When Mg2STe (I-42d) is calculated with HSE06, the volume is 28 A^3/atom.
We ran PBEsol on La6Al7 (R-3m) and found that its volume is 24 A^3/atom.
We ran PBEsol on Sn5Hf3B4N4 (Cm, No. 8) and found that its volume is 16 A^3/atom.
When orthorhombic copper germanate is calculated with r²SCAN+D3(BJ) (remark: not the ground state), the volume is 12 A^3/atom. In the lab, it shows a volume of 11.95 Å³/atom (diffraction).